Computed values

TaMoN [P4/nmm, #129], under 3 GPa by BEEF-vdW => volume 12.4 Å3/atom [experiment: TaMoN (P4/nmm) at ambient pressure: volume 12.34 Å³/atom (diffraction)]
IrPO₂F₆ [Cmmm, #65] by r2SCAN+D3(BJ) => net magnetic moment μ 0.20 μB per atom
Hf₃Zr₃GaBi₂ [P6̄2m, #189], +3% isotropic strain within the (112̄0) plane by MACE-MPA-0 (machine-learned potential) => strain energy per atom 18.99 meV/atom, mean in-plane stress σ∥ (positive = tensile) 4.412 GPa
RuCu₃Al₄ [P4/mmm, #123] by DFT-PBEsol => enthalpy of formation -0.35 eV atom⁻¹
InAsS₂ [R3̄m, #166] by DFT-HSE06 (remark: doubtful: it includes the strain energy of another functional's geometry) => enthalpy of formation -0.10 eV atom⁻¹
Mn₃As [Pm3̄n, #223] by PBEsol+SOC => N(E) within ~0.2 eV of EF 1.512 states/eV per atom, largest atomic spin magnetic moment 1.124 μ_B, maximum on-site orbital magnetic moment (absolute value) 0.011 μ_B
Nb₂TiWC₄ [P3m1, #156] by DFT-r2SCAN => volume 12.7 Å3/atom
WNi₇ [Fm3̄m, #225], uniaxially strained by +2.4% along [111], zero transverse strain by DFT-HSE06 (remark: doubtful) => largest atomic spin magnetic moment 1.052 μ_B